First-principles data

| Formula | Space group | System | lab value | Functional | Remark | Volume [Å³ per atom] |
|---|---|---|---|---|---|---|
| Sr2IrInO6 | C2/m | - | - | r2SCAN meta-GGA | - | 13.2 |
| cubic La-Cu compound LaCu5 | F-43m | - | - | r2SCAN+SOC | - | 15.2 |
| cubic Pd-Co-Sn compound Pd2CoSn | F-43m | - | - | r2SCAN meta-GGA | - | 15.5 |
| InBi | P63/mmc | - | InBi (P4/nmm): volume 29.88 Å³/atom (diffraction) | PET-MAD-S 1.6 (machine-learned potential) | - | 31.3 |
| tetragonal Mg-Ni-In compound Mg4Ni3In | P4/mmm | - | - | PET-OMat-S (machine-learned potential) | - | 16.0 |
| Bi2GeTe4 | I-4m2 | - | Bi2GeTe4 (R-3m): volume 29.61 Å³/atom (diffraction) | r2SCAN meta-GGA | - | 33.6 |
| MgHg2Zn3Se6 | Pmm2 | at 2 GPa | - | r2SCAN meta-GGA | - | 24.6 |
| tetragonal Nb-Mo-Fe compound Nb5Mo4Fe | P4/mmm | - | - | GGA-PBEsol | - | 15.9 |
| tetragonal Nb-Cr-Fe compound Nb4CrFe3 | P4/mmm | - | - | PET-OMat-S (machine-learned potential) | - | 14.6 |
| trigonal Mn-Fe-Co-Ni compound Mn2FeCoNi2 | P3m1 | - | - | PET-OMat-S (machine-learned potential) | - | 11.7 |
| tetragonal CuF2 (copper(II) fluoride) | P4_2/mnm | - | CuF2 (P21/c): volume 11.57 Å³/atom (diffraction) | DFT-LDA | not the ground state | 10.6 |
| orthorhombic W-Co-Ag compound W2CoAg | Pmm2 | - | - | MACE-MPA-0 (machine-learned potential) | - | 14.9 |
| cubic CSe2 (carbon diselenide) | Pa-3 | - | - | r2SCAN+rVV10 | - | 29.4 |
| LaCrCl2F4 | I4/mmm | no spin | - | r2SCAN meta-GGA | - | 22.6 |
| rhombohedral ordered Sn0.125Si0.875 | R-3m | - | - | r2SCAN meta-GGA | - | 21.5 |
| monoclinic tantalum manganese oxide (Ta3MnO8) | Cm | - | - | PET-OMat-S (machine-learned potential) | not the ground state | 14.1 |
| rhombohedral Si3Ge6C | R3m | -2% [0001] uniaxial strain | - | GGA-PBEsol | - | 19.5 |
| tetragonal Nb-Mo compound Nb5Mo3 | P4/mmm | -0.8% [001] uniaxial strain | - | PET-MAD-S 1.6 (machine-learned potential) | - | 17.2 |
| tetragonal Tl4O5Te | I4/m | - | - | GGA-PBEsol | - | 17.9 |
| monoclinic ordered Sc0.25Ga0.25Al0.5N | Cm | - | - | SevenNet-l3i5 (machine-learned potential) | - | 11.8 |
| tetragonal calcium silver oxide (CaAg2O4) | I4_1/a | - | - | MACE-MPA-0 (machine-learned potential) | - | 13.2 |
| HgTa2O6 | P42/mnm | - | - | GGA-PBEsol | - | 12.7 |
| orthorhombic Pt-Pd compound PtPd7 | Cmmm | +3% [001] uniaxial strain | - | r2SCAN meta-GGA | - | 15.1 |
| NbSi3C4 | R3m | - | - | r2SCAN meta-GGA | - | 11.3 |
| tetragonal SiTe2 (silicon ditelluride) | I4/mcm | at p = 1.5 GPa | - | WC | - | 24.3 |
| hexagonal magnesium gold arsenide (MgAuAs) | P6_3/mmc | - | - | DFT-LDA | - | 19.1 |
| triclinic C20H10N4S2 | P-1 | - | - | rVV10 | - | 11.0 |
| tetragonal Cr-Fe-Ni compound CrFe2Ni5 | I4/mmm | - | - | SevenNet-0 (machine-learned potential) | - | 11.1 |
| CsCl-type scandium antimonide | - | - | ScSb (Fm-3m): volume 25.05 Å³/atom (diffraction) | vdW-DF-cx | - | 23.4 |
| VPd3 | Pm-3m | -0.5% biaxial strain in the (001) plane | unstrained VPd3 (I4/mmm): volume 14.34 Å³/atom (diffraction) | r2SCAN meta-GGA | - | 14.5 |
| C5As4 | R3c | - | - | rev-vdW-DF2 | - | 20.6 |
| tetragonal Co-Ni compound CoNi3 | I4/mmm | - | - | PET-OMat-S (machine-learned potential) | - | 10.8 |